We ran r2SCAN on hexagonal Na2O2 (sodium peroxide) (space group P-62m) and found that its mass per unit volume is 2.67 g/cm3 and its cohesive energy (E_coh) is 3.16 eV per atom. When it is measured, the density is 2.55 g/cm³ (hexagonal).
When L21 ScAu2In is calculated with r2SCAN, the volume per atom is 19 A^3/atom. In experiments on ScAu2In (Fm-3m), the volume is 18.73 Å³/atom (diffraction).
When rhombohedral Li2Ca2MgO4 (space group R-3m) is calculated with r2SCAN, the mass per unit volume is 3.10 g/cm3 and the cohesive energy (E_coh) is 4.95 eV per atom.
When hexagonal TmMg3Te4 (space group P6_3/mmc) is calculated with a learned potential, which relaxed it where DFT didn't, the MLIP equilibrium volume V_0 is 27.07 A^3/atom, the MLFF formation energy at the MLFF-optimized geometry is -1.122 eV per atom and the energy above the hull after geometry optimization with a machine-learning force field alone is 64 meV/atom.
When NaF (space group P63/mmc) is calculated with HSE06, the volume per atom is 12 A^3/atom. Measurements on NaF (Fm-3m) find a volume of 12.49 Å³/atom (341 K, diffraction).
When tetragonal Ta5OsB4 (space group P4/m) (without spin polarization) is calculated with PBE, the mass per unit volume is 15.30 g/cm3, the cohesive energy (E_coh) is 8.05 eV per atom and the density of states at the Fermi energy is 0.39 per eV per atom.
We ran r²SCAN+rVV10 on cubic Rb2CuScF6 (space group Fm-3m) and found that its mass per unit volume is 4.34 g/cm3 and its cohesive energy (E_coh) is 4.73 eV per atom.
We ran r²SCAN+U on trigonal LiMnVF6 (space group P321) and found that its mass per unit volume is 3.71 g/cm3 and its decomposition energy ΔE_d (compound minus competing phases) is -13 meV/atom. Measurements on it find a density of 3.705 g/cm³ (trigonal, LiMnGaF6 type, X-ray density).
We ran r²SCAN+rVV10 on trigonal Sr(OH)2 (strontium hydroxide) (space group P-3m1) and found that its E_exf per unit area is 23.7 meV Å⁻².
We ran r²SCAN+U on Cs2NiO2(O2) (space group C2/c) and found that its computed smallest valence-to-conduction band separation at the same k-point is 0.72 eV.
When orthorhombic RbTiCl4 (space group Cmc2_1) is calculated with r²SCAN+U+rVV10, the volume per atom is 27 A^3/atom.
When trigonal Ni2TeO6 (space group P-31m) is calculated with r2SCAN, the ΔE_f is -1.0 eV per atom.
We ran r²SCAN+U on monoclinic Pb2TiTcO6 (space group Pc) and found that its maximum local magnetic moment is 1.48 Bohr magnetons, its spontaneous magnetization is 0.00 T and its magnetic energy difference ΔE = E_other − E_FM (lowest-energy other order) is -269 meV per magnetic atom.
When NiGe(BO3)2 (space group R-3) is calculated with r²SCAN+U, fully quasi-harmonic, the average linear thermal expansivity at T = 300 K from a full QHA calculation with r2SCAN+U is 6.4 ×10⁻⁶ K⁻¹.
We ran r²SCAN+rVV10 on orthorhombic NaMgF3 (sodium magnesium fluoride) (space group Cmcm) and found that its ΔE_f is -3.5 eV per atom. Experimentally, NaMgF3 (Pnma) has a formation enthalpy of -1716 kJ/mol (298 K).
When monoclinic BaS2O7 (barium pyrosulfate) (space group P2/c) is calculated with DD-r²SCANH with spin-orbit coupling, the computed energy band gap is 10.1 eV.